{"formula": "tetragonal GaIn3N4", "sg": "I-42m", "xc": "DD-RSH-CAM with spin-orbit coupling", "calculated bandgap energy [eV]": 0.82}
{"formula": "CsCl-type CsI", "xc": "G₀W₀@r2SCAN", "calculated G₀W₀ gap [eV]": 6.33, "experimental value": "band gap = 6.2 eV"}
{"formula": "KZn7Pd7TaF48", "sg": "P1", "xc": "r2SCAN0", "calculated bandgap energy [eV]": 5.08}
{"formula": "monoclinic Bi3SbS6", "sg": "P2_1/m", "xc": "HSE06 hybrid DFT", "calculated bandgap energy [eV]": 1.53}
{"formula": "orthorhombic In3Cu7Pt8", "sg": "Cmmm", "case": "(110) surface plane", "xc": "r2SCAN+rVV10", "E_vac − EF [eV]": 4.49}
{"formula": "rhombohedral Ag2Ca4NaTe6", "sg": "R-3m", "xc": "r2SCAN meta-GGA", "crystal density [g cm⁻³]": 4.84, "energy of cohesion [eV atom⁻¹]": 3.49, "DOS at the Fermi level [per eV per atom]": 0.398}
{"formula": "rhombohedral RhAuS2", "sg": "R-3m", "xc": "HSE06 hybrid DFT", "calculated bandgap energy [eV]": 1.59}
{"formula": "hexagonal Ni12Mg2P7", "sg": "P-6", "xc": "r2SCAN meta-GGA", "incompressibility [GPa]": 179}
{"formula": "orthorhombic Co2Mg7O9", "sg": "Cmmm", "xc": "r2SCAN+U", "magnetic moment per atom [μB per atom]": 0.00}
{"formula": "BaHfTi3N5", "sg": "Cmcm", "xc": "r2SCAN meta-GGA", "crystal density [g cm⁻³]": 6.73, "energy relative to competing phases [meV/atom]": 83, "energy of cohesion [eV atom⁻¹]": 6.35, "DOS at the Fermi level [per eV per atom]": 0.25}
{"formula": "tetragonal MnLa2BaO5", "sg": "I4/mcm", "case": "(111) surface plane", "xc": "r2SCAN+U", "surface energy per unit area [J/m²]": 0.93}
{"formula": "monoclinic TiY2Sb4F30", "sg": "C2/m", "xc": "r2SCAN meta-GGA", "calculated minimum vertical gap between the valence and conduction bands [eV]": 4.98}
{"formula": "Pd2ZnAl", "sg": "Fm-3m", "xc": "r2SCAN meta-GGA", "V/N [A^3/atom]": 14.0}
{"formula": "orthorhombic GaIn5Rh3Te", "sg": "Fmm2", "case": "(100) surface plane", "xc": "r2SCAN meta-GGA", "surface energy per unit area [J/m²]": 0.97}
{"formula": "Cs2AsP2", "sg": "Fmmm", "xc": "r2SCAN+rVV10", "ΔEf [eV atom⁻¹]": -0.59}
{"formula": "orthorhombic YCaPS", "sg": "Pmmn", "xc": "r2SCAN meta-GGA", "V/N [A^3/atom]": 23.1}
{"formula": "BaAcSiO3N", "sg": "Pnma", "xc": "r2SCAN meta-GGA", "calculated bandgap energy [eV]": 3.36}
{"formula": "rhombohedral AlNdF6", "sg": "R-3", "xc": "r2SCAN meta-GGA", "ΔEf [eV atom⁻¹]": -4.09}
{"formula": "monoclinic Be2ZnCdTe4", "sg": "P2_1", "xc": "r2SCAN+rVV10", "magnetic moment per atom [μB per atom]": 0.00}
{"formula": "triclinic PtPdCd2Sm4O12", "sg": "P-1", "case": "U: 5, valence: 3", "xc": "r2SCAN+U, with Sm³⁺ and U = 5 eV", "position of the highest occupied 4f level (r2SCAN+U) [eV]": -4.0, "r2SCAN+U energy of the lowest unoccupied 4f state [eV]": 2.1}
{"formula": "rhombohedral Ni9K2B6", "sg": "R-3c", "xc": "r2SCAN meta-GGA", "incompressibility [GPa]": 146}
{"formula": "trigonal Sn6Fe12K", "sg": "P-31m", "xc": "r2SCAN meta-GGA", "V/N [A^3/atom]": 18.1}
{"formula": "orthorhombic RuGd2O6", "sg": "P2_12_12_1", "xc": "r2SCAN meta-GGA", "ΔEf [eV atom⁻¹]": -2.53}
{"formula": "rhombohedral Sc4Ba3O9", "sg": "R-3", "xc": "r2SCAN+rVV10", "ΔEf [eV atom⁻¹]": -3.59}
{"formula": "Ni12In10SnBi3", "sg": "R3m", "xc": "r2SCAN meta-GGA", "shear modulus [GPa]": 27, "tensile modulus [GPa]": 71}
{"formula": "cubic SnNi4Zr", "sg": "F-43m", "xc": "r2SCAN meta-GGA", "ΔEf [eV atom⁻¹]": -0.36}
{"formula": "triclinic C12As4N12F31I", "sg": "P1", "case": "(10-2) surface plane", "xc": "r2SCAN+rVV10", "surface energy per unit area [J/m²]": 0.11}
{"formula": "triclinic VGaSi7O18", "sg": "P1", "xc": "HSE06 hybrid DFT", "calculated bandgap energy [eV]": 4.82}
{"formula": "monoclinic Be5Cd2Hg3Te10", "sg": "C2", "xc": "r2SCAN+rVV10", "shear modulus [GPa]": 25, "tensile modulus [GPa]": 64}
{"formula": "tetragonal Re5K3Rb2O20", "sg": "I-4", "xc": "r2SCAN meta-GGA", "V/N [A^3/atom]": 17.7}
{"formula": "hexagonal Sn5In2Ni9Cs", "sg": "P-6m2", "xc": "r2SCAN+rVV10", "area-averaged γ of the equilibrium crystal shape (ECS) [J/m²]": 0.69, "fractional area of the dominant set of symmetry-equivalent faces on the Wulff polyhedron [%]": 55, "flatness of the minimum-surface-energy crystal shape": 2.65, "particle elongation (Gibbs–Wulff construction)": 1, "sphericity of the equilibrium crystal shape": 0.79, "energy of formation of a 5 nm nanocrystal [eV atom⁻¹]": -0.044}
{"formula": "monoclinic TiLaSbO6", "sg": "P2/m", "xc": "r2SCAN meta-GGA", "incompressibility [GPa]": 144}